DFT results

crystal & symmetry & case & theory & magnetic moment [μ_B/atom] & experimental value \\
\hline
O3-type NaCrS2 & R-3m & - & PBEsol & 0.75 & - \\
(001)-oriented β-Co surface & - & thickness t = 6.9 Å & PBE & 1.70 & - \\
(100)-oriented tetragonal BaFe$_{2}$As$_{2}$ surface & I4/mmm, tetragonal & thickness t = 7.8 Å & PBEsol & 0.52 & - \\
MnBi$_{2}$Se$_{2}$Te$_{2}$ & R$\bar{3}$m, rhombohedral & sheet, layer number N = 1 & PW91 & 0.71 & - \\
(010)-oriented GdScSi$_{2}$ surface & Amm2, orthorhombic & thickness t = 12.5 Å & r2SCAN & 2.00 & - \\
Fe3Sn & Fm-3m & (110) surface, 4.2 Å film & PBEsol & 1.77 & - \\
FeNi$_{2}$ & Pmmm, orthorhombic & - & PBEsol & 1.27 & FeNi2 (alloy, Fm-3m): saturation moment per atom 1.444 μB (2 K, SQUID) \\
BiCrS2Br2 & Pmm2 & sheet, 2 layers & r2SCAN & 0.50 & - \\